First-principles data

We ran AFQMC on cohesion (with the RPA's size correction) on Li4ZnBeO4 (I-42m) and found that its atomisation energy per atom calculated with AFQMC is 4.22 eV per atom and its ratio of the correlation contribution to the total cohesive energy is 34 %.
We ran r2SCAN+rVV10 on Sn2OS3 (P2_1/m) and found that its heat of formation is -0.8 eV per atom.
When La3ZrN4 (R-3m) is calculated with r²SCAN, the volume is 17 Å^3/atom.
When UTi2O6 (C2/m) is calculated with r2SCAN+U, the heat of formation is -3.4 eV per atom. In the lab, UTi2O6 (C2/m) shows a formation enthalpy of -3.429 eV per atom (for the composition U₀.₉₇Ti₂.₀₃O₆, at 298 K, by oxide melt solution calorimetry).
We ran r2SCAN+U on FeInHf2O6 (Pca2_1) and found that its volume is 13 Å^3/atom.
We ran r²SCAN on CaF2 (I4/mmm) and found that its calculated E_g^dir is 6.17 eV. As measured, CaF2 (fluorite, Fm-3m) has a smallest direct gap of 11.7 eV (single crystal, Γ15-Γ1 interband transition, above exciton peak, reflection spectra).
When Mn11Pb2As6 (P4mm) is calculated with r²SCAN, the calculated band-gap energy is 0.0 eV.
When Nb3Ag5 (P2_1/m) is calculated with r²SCAN, the volumetric mass density is 9.67 g cm⁻³ and the ΔE vs. competing phases is 16 meV per atom.
We ran r2SCAN+U on Co2As2O7 (Cc) and found that its bulk modulus B is 102 GPa.
When Li6Mg6GaAlP8 (I-4m2) is calculated with r2SCANh, the calculated energy gap including spin-orbit interaction is 1.98 eV, the volumetric mass density is 2.19 g cm⁻³ and the ΔE vs. competing phases is 78 meV per atom.
We ran r2SCAN+U+rVV10 on Ga2SnVO4 (P-1) and found that its volume is 13 Å^3/atom.
When CsInO2 (I-42d) is calculated with r2SCAN+rVV10, the volume is 21 Å^3/atom.